{"compound": "orthorhombic IrSi", "system": "ε_biax = +0.5% in the (001) plane", "method": "PBEsol", "volume [Å³ per atom]": 14, "experiment": "unstrained IrSi (Pnma): volume 13.99 Å³/atom (diffraction)"}
{"compound": "orthorhombic MnNi5Ag6", "space_group": "Immm, #71", "method": "PBEsol", "polycrystalline longitudinal sound velocity [km s⁻¹]": 4.703, "polycrystalline transverse sound velocity [km s⁻¹]": 2.269, "Debye temperature derived from elastic moduli [K]": 317.0}
{"compound": "monoclinic Y4GaAlN6", "space_group": "C2/m, #12", "system": "at the lattice parameters of Y4GaScN6", "method": "HSE06", "computed smallest direct gap [eV]": 2.589}
{"compound": "monoclinic CdZn4Se3Te2", "space_group": "Cm, #8", "system": "ε_biax = +0.8% in the (001) plane", "method": "LDA", "effective mass of electrons [m_0]": 0.06}